{"compound": "BaPbTe2", "space_group": "P4/mmm, tetragonal", "method": "LDA", "volume [Å³/atom]": 36.8}
{"compound": "Ti2MnIr2PdAl2", "space_group": "P-4m2, tetragonal", "system": "+2.4% isotropic strain within the (001) plane", "method": "r2SCAN", "volume [Å³/atom]": 14.2}
{"compound": "cubic titanium disulfide", "space_group": "Fd-3m, cubic", "system": "-0.8% [001] uniaxial strain", "experimental value": "unstrained TiS2 (C2/m): volume 39.12 Å³/atom (diffraction)", "method": "PET-MAD-S 1.6 (machine-learned potential)", "volume [Å³/atom]": 19.5}
{"compound": "NiWSb2", "space_group": "P63/mmc, hexagonal", "method": "HSE06", "volume [Å³/atom]": 18.4}
{"compound": "Ba2CrNbO6", "space_group": "Fm-3m, cubic", "system": "-1.6% [111] uniaxial strain", "method": "PBEsol", "remark": "not the ground state", "volume [Å³/atom]": 12.6}
{"compound": "Be2Zn3S3Te2", "space_group": "R3m", "method": "HSE06", "volume [Å³/atom]": 21.1}
{"compound": "Sc5AgS8", "space_group": "F-43m, cubic", "system": "-1% isotropic strain within the (111) plane", "method": "SevenNet-l3i5 (machine-learned potential)", "volume [Å³/atom]": 22.1}
{"compound": "C4H20B4Cl2N2O6", "space_group": "P-1, triclinic", "system": "at p = 1 GPa", "method": "rVV10", "volume [Å³/atom]": 8.7}
{"compound": "Ba2RuFeO6", "space_group": "Fm-3m", "system": "+1.5% uniaxial strain along [111]", "method": "PET-OMat-S (machine-learned potential)", "volume [Å³/atom]": 13.4}
{"compound": "Nb5CrN6", "space_group": "C2/m, monoclinic", "method": "SevenNet-0 (machine-learned potential)", "remark": "not the ground state", "volume [Å³/atom]": 10.6}
{"compound": "La2AgP2O", "space_group": "C2/m, monoclinic", "method": "SevenNet-0 (machine-learned potential)", "volume [Å³/atom]": 21.4}
{"compound": "Hf4FeIr3", "space_group": "I4/mmm, tetragonal", "method": "PBEsol", "volume [Å³/atom]": 16.7}
{"compound": "Te", "space_group": "C2/c", "experimental value": "Te (P3221): volume 33.77 Å³/atom (diffraction)", "method": "PET-MAD-S 1.6+D3(BJ) (machine-learned potential)", "volume [Å³/atom]": 38.0}
{"compound": "Na2OsCl6", "space_group": "R-3, rhombohedral", "system": "-1% isotropic strain within the (0001) plane", "method": "r2SCAN+rVV10", "remark": "doubtful", "volume [Å³/atom]": 23.2}
{"compound": "Mn4Co8Sn3Si", "space_group": "R-3m, rhombohedral", "method": "SevenNet-l3i5 (machine-learned potential)", "volume [Å³/atom]": 12.8}
{"compound": "MgPd4Au4", "space_group": "I4/mmm, tetragonal", "method": "PET-OMat-S (machine-learned potential)", "volume [Å³/atom]": 16.5}
{"compound": "LaIr2GeSi", "space_group": "I4mm", "method": "rMS-RPBEl", "volume [Å³/atom]": 17.9}
{"compound": "Pb2Sb2S3Po2", "space_group": "P-3m1, trigonal", "method": "r2SCAN+rVV10", "volume [Å³/atom]": 28.9}
{"compound": "Zr2Ag2Tl3Sn", "space_group": "Fmmm", "method": "r2SCAN", "volume [Å³/atom]": 21.7}
{"compound": "Sc2CO", "space_group": "R-3m, rhombohedral", "method": "PBEsol", "volume [Å³/atom]": 13.3}
{"compound": "UAgSb2", "space_group": "P4/nmm, tetragonal", "method": "PET-OMat-S (machine-learned potential)", "volume [Å³/atom]": 24.5}
{"compound": "Al5SiTe4", "space_group": "I4/m, tetragonal", "method": "PET-OMat-S (machine-learned potential)", "volume [Å³/atom]": 23.8}
{"compound": "Ag2HgGeO4", "space_group": "Ama2, orthorhombic", "method": "PBEsol", "volume [Å³/atom]": 15.0}
{"compound": "La3TiAl2O9", "space_group": "P-3m1, trigonal", "method": "MACE-MPA-0 (machine-learned potential)", "volume [Å³/atom]": 11.5}
{"compound": "Nb2Ru3IrCo2", "space_group": "Pmm2", "system": "at 15 GPa", "method": "PET-OMAD-S (machine-learned potential)", "volume [Å³/atom]": 12.8}
{"compound": "Si3GeC4", "space_group": "Cm", "system": "Cm order with 38% unlike pairs", "method": "GFN1-xTB (tight binding)", "volume [Å³/atom]": 11.5}
{"compound": "Ti3NO2", "space_group": "P-3m1", "method": "OFR2", "volume [Å³/atom]": 9.6}
{"compound": "Mg3Al2P4", "space_group": "C2/c", "system": "at 6 GPa", "method": "r2SCAN", "volume [Å³/atom]": 18.1}
{"compound": "AgCuCdSiTe4", "space_group": "I-4, tetragonal", "system": "+0.8% isotropic strain within the (001) plane", "method": "PBEsol", "volume [Å³/atom]": 29.1}
{"compound": "FeCo3Pd", "space_group": "Imm2", "method": "MACE-MPA-0 (machine-learned potential)", "volume [Å³/atom]": 12.2}
{"compound": "zinc gallium selenide", "space_group": "Fd-3m, cubic", "method": "AM05", "volume [Å³/atom]": 21.7}
{"compound": "1T-PtS2", "space_group": "P-3m1", "experimental value": "volume 18.26 Å³/atom (diffraction)", "method": "HSE06+D3", "volume [Å³/atom]": 18.5}